formula  symmetry  system  experimental value  method  result
MgHg$_2$Zn$_4$O$_7$  R3m  -  -  MACE-MPA-0 (machine-learned potential)  elastic tensor component C$_{44}$ 19.63 GPa; Hill-averaged Poisson ratio 0.374; longitudinal sound velocity v$_l$ (polycrystalline) 4.552 km/s; v$_t$ (polycrystal) 2.044 km/s; θ$_D$^el 285.7 K
RbKAuP  P2$_1$/m  -  -  BEEF-vdW  lowest optical phonon frequency at Γ (imaginary shown as negative) 29.49 1/cm
Mg$_2$SSe  P$\bar{4}$m2  -  -  G0W0+BSE  refractive index n at 589 nm with electron-hole interaction 2.276
Li$_2$O  Fm$\bar{3}$m  +2.4% uniaxial deformation along [110], cell otherwise fixed  unstrained Li2O (Fm-3m): optical gap = 6.6 eV (optical absorption)  PBE0  calculated band gap 7.3 eV